DFT results

Y8Si3SeS4 (R-3m) / DFT (r2SCAN) / Re(ε) at 633 nm: 4.4 / imaginary part of the dielectric function at 633 nm: 9.2
GaAlN2 (I-42d) / r²SCAN shifted to the HSE06 gap / long-wavelength limit of the optical refractive index n_∞: 2.11 / ε_∞: 4.47 / RI at 589 nm: 2.16 / Δn (long-wavelength limit): 0.007 / birefringence at 589 nm: 0.008 / constringence: 34; vs experiment: Al0.5Ga0.5N (alloy, P63mc): electronic permittivity 4.4 (film, in the basal plane, infrared ellipsometry)
Rb2SiSeS2 (No. 12) / r²SCAN+rVV10 / electron mass 20° off the [101] direction: 0.66 m_0 / electron mass parallel to the b-axis: 0.82 m_0 / electron mass 2° off the [10−1] direction: 2.4 m_0
Y2Pd3Ag2 (No. 12) / DFT (r2SCAN) / λ at the reflectance dip: 440 nm / dip reflectivity R_dip: 39 %
RbLi2TlBr6 (No. 146) / r²SCAN+rVV10 / volume: 29 A^3/atom
C2H8NCl (P21/m) / r²SCAN+SOC / valence-band spin splitting: 0.00 meV / spin-splitting parameter α of the valence band: 0.00 eV Å / spin-splitting energy ΔE (CB): 0.00 meV / conduction-band spin-splitting coefficient α: 0.00 eV Å
K3GaSe3 (No. 12) / r²SCAN+rVV10 / E_hull: 0.0 meV per atom / cohesive energy (E_coh): 3.25 eV per atom / mass per unit volume: 3.19 g/cc
Co10B3Sb (No. 225) / DFT (r2SCAN) / total spin magnetization with SOC: 10.65 μB per formula unit